Simulation summary

Compound  Space group  Case  Method  Remark  ω_max(Γ) [cm-1]  measured
SnGe5Se5Te  P2/m  -  MACE-MPA-0 (machine-learned potential)  without LO-TO splitting  183  -
TaMoSi₂C₄  P3m1, trigonal  -  SevenNet-0 (machine-learned potential)  without LO-TO splitting  752  -
Fe₂Pb  P-3m1, trigonal  -  PET-OMat-S (machine-learned potential)  without LO-TO splitting  205  -
La₂MnPd₃P₄  P-4m2, tetragonal  -  r2SCAN  not the ground state; without LO-TO splitting  306  -
ZrB₁₂  Fm-3m, cubic  +2.4% equibiaxial strain in (111)  r2SCAN  without LO-TO splitting  1052  unstrained ZrB12 (Fm-3m): highest zone-centre phonon = 1090 cm⁻¹ (single crystal, polarised Raman scattering)
ZnPbTe₂  P4/mmm, tetragonal  -  PBEsol  without LO-TO splitting  120  -
WMn₂GaB₄  Pmmm, orthorhombic  -  PBEsol  without LO-TO splitting  895  -
KErS2  P63/mmc  -  PET-OMat-S (machine-learned potential)  without LO-TO splitting  284  -
HfNiSi₃  P2/m, monoclinic  -  SevenNet-l3i5 (machine-learned potential)  without LO-TO splitting  489  -
Ba₂Pd₆GeAs  R-3m, rhombohedral  -  PET-OMat-S (machine-learned potential)  without LO-TO splitting  269  -
Sc₆TiV₃Ag₂  I4mm, tetragonal  -  MACE-MPA-0 (machine-learned potential)  not the ground state; without LO-TO splitting  209  -
HgSnSe  P3m1  -  r2SCAN  without LO-TO splitting  154  -
K2PbBr6  I4/m  -  PBEsol  without LO-TO splitting  169  -
Tl₃Bi₃Te₅Se  Cm, monoclinic  -  PBEsol  without LO-TO splitting  123  -
LaGa₂  P6/mmm, hexagonal  uniaxially strained by +1% along [1-100]  HISS  without LO-TO splitting  254  -
Pd₃CuO  Pm-3m, cubic  -  r2SCAN  without LO-TO splitting  571  -
Li₆UO₆  R-3m, rhombohedral  +3% equibiaxial strain in (0001)  PBEsol  without LO-TO splitting  688  -
Bi₅As₄Se  Immm, orthorhombic  -  PET-OMat-S (machine-learned potential)  without LO-TO splitting  158  -
Fe₃Sn  Pm-3n, cubic  -  PET-OMat-S (machine-learned potential)  without LO-TO splitting  266  -
SrAu₂S₂  P-3m1, trigonal  -  PBEsol  without LO-TO splitting  179  -
FrKLaAgCl₆  F-43m, cubic  -  PET-MAD-S 1.6 (machine-learned potential)  without LO-TO splitting  292  -
Ni₃AgCu₂Au₂  R3m, rhombohedral  -  MACE-MPA-0 (machine-learned potential)  without LO-TO splitting  199  -
ZrV₃Co₄Ge₄  Pm, monoclinic  -  MACE-MPA-0 (machine-learned potential)  without LO-TO splitting  292  -
HfVMo₂N₂  Amm2, orthorhombic  -  MACE-MPA-0 (machine-learned potential)  without LO-TO splitting  626  -
NbWOs₆  P-3m1, trigonal  -  PET-OMat-S (machine-learned potential)  without LO-TO splitting  214  -
UGeO₄  I4₁/amd, tetragonal  -  PBEsol  without LO-TO splitting  756  -
GeBi2Se2Te2  R-3m  -  SevenNet-l3i5 (machine-learned potential)  doubtful: it relaxed to a cell whose proportions differ from the given one's by over 8%; without LO-TO splitting  163  -
C₆H₁₆Al₂Cl₄N₂  P-1, triclinic  under an applied pressure of 1.5 GPa  rVV10  without LO-TO splitting  3063  -
In₂GaPSb₂  I-4m2, tetragonal  -  LDA  without LO-TO splitting  295  -
MnCo₃  P-6m2, hexagonal  -  r2SCAN  doubtful; without LO-TO splitting  295  -
CrRuIr₂  P4/mmm, tetragonal  -  PBEsol  without LO-TO splitting  212  -
Cd₆S₅Se  P31m, trigonal  -  PET-OMat-S (machine-learned potential)  without LO-TO splitting  275  -